First-principles data

Crystal, Space group, System, measured, Theory, Remark, EA [eV]
(010)-oriented Ba2SiO2S2 surface, "P21/m, #11", 9.1-Å-thick slab, -, MS-PBEl, -, 1.7
tin zinc oxide (Sn2ZnO3), "Pmmn, #59", "two-dimensional (2D) nanosheet, 1 monolayer", -, HSE06+D3, -, 2.3
silver chloride (AgCl), "R3m, #160", "(11-20)-oriented surface, 8.4-Å-thick slab", AgCl (Fm-3m): electron affinity = 3 eV, HSE06 hybrid DFT, -, 4.4
Mo2VSe5Te, -, two-dimensional (2D) nanosheet, -, HSE06 hybrid DFT, doubtful, 5.1
Ag2S3, Fdd2, "(100) surface, 9.0 Å film", -, GGA-PBEsol, -, 4.7
(101)-oriented Cs2TeI4 surface, "I4/mmm, #139", 19.3-Å-thick slab, -, GGA-PBEsol, -, 3.4
(101)-oriented AcOBr surface, "P4/nmm, #129", 11.1-Å-thick slab, -, r2SCAN meta-GGA, -, 0.8
BaN3Cl, P21/m, "(010) surface, 6.7 Å film", -, HSE06 hybrid DFT, -, 1.0
strontium sulfide (SrS3), "Aea2, #41", "(100)-oriented surface, 10.1-Å-thick slab", -, optB88-vdW, -, 3.8
indium sulfide (In2S3), "P21/m, #11", "(010)-oriented surface, 13.6-Å-thick slab", -, GGA-PBEsol, -, 4.6
vanadium gallium oxide (VGaO3), "P63/mmc, #194", "(10-10)-oriented surface, 8.2-Å-thick slab", -, r2SCAN meta-GGA, -, 4.3
(010)-oriented K2PbSSe surface, "P21/m, #11", 10.8-Å-thick slab, -, GGA-PBEsol, -, 2.5
Cd2HgTe3, Cmc21, "(100) surface, 13.8 Å film", -, HSE12s, -, 3.9
barium oxide (BaO), -, "(10-10)-cut slab, roughly 8 Å in thickness, outermost Ba sites occupied by Ca", -, HISS+SOC, -, 1.6
calcium magnesium oxide (CaMgO2), -, "(010)-cut slab, roughly 9 Å in thickness, outermost Mg sites occupied by Cu", -, r2SCAN meta-GGA, -, 3.3
(11-20)-oriented Ac2S2Te surface, "P-3m1, #164", 7.3-Å-thick slab, -, r2SCAN meta-GGA, -, 2.3
Hg2Zn2S3Se, Cm, "(010) surface, 6.0 Å film", -, GGA-PBEsol, -, 4.2
(010)-oriented Rb2P2MnS6 surface, "P21/c, #14", 6.1-Å-thick slab, -, DFT-LDA, -, 2.9
calcium gold bismuth selenide (CaAuBiSe3), "P21/m, #11", "(010)-oriented surface, 8.1-Å-thick slab", -, GGA-PBEsol, -, 3.9
ScAlO3, P21/m, "(010) surface, 6.5 Å film", -, HSE06 hybrid DFT, -, 1.5
(100)-oriented AgZnAsO4 surface, "I-4, #82", 12.4-Å-thick slab, -, r²SCAN+rVV10, -, 5.4
calcium hafnium lead oxide (Ca2HfPbO6), "P21/c, #14", "(010)-oriented surface, 11.6-Å-thick slab", -, HISS, -, 3.7
(111)-oriented K2PtCl6-type K2TiCl6 surface, -, 16.9-Å-thick slab, -, GGA-PBEsol, -, 4.6
RbK3Na2As2, P3m1, "(11-20) surface, 13.3 Å film", -, HISS, -, 2.4
(001)-oriented CsI2Br surface, "Pnma, #62", 9.7-Å-thick slab, -, GGA-PBEsol, -, 4.0
(11-20)-oriented SrSbAsO6 surface, "P312, #149", 10.2-Å-thick slab, -, r2SCAN meta-GGA, -, 4.5
Ba2ZnNAs, P21/m, "(010) surface, 4.1 Å film", -, r2SCAN meta-GGA, -, 1.2
strontium titanium oxide (SrTiO3), "P21/m, #11", "(010)-oriented surface, 3.8-Å-thick slab", "SrTiO3 (perovskite, Pm-3m): electron affinity = 4.1 eV (single crystal)", WC, -, 1.1
(010)-oriented Sb2Se3 surface, "P21/m, #11", 4.0-Å-thick slab, Sb2Se3 (Pnma): electron affinity = 4.15 eV, HSE06 hybrid DFT, -, 3.4
(11-20)-oriented ordered CaAuP0.5Sb0.5 surface, "P3m1, #156", 8.9-Å-thick slab, -, rev-vdW-DF2, -, 3.5
Si2Te2I, "P-1, #2", "two-dimensional (2D) nanosheet, 1 monolayer", -, HSE06+D3, -, 3.2
NbO2I, Pnma, "sheet, 2 layers", -, r²SCAN+D3(BJ), -, 4.8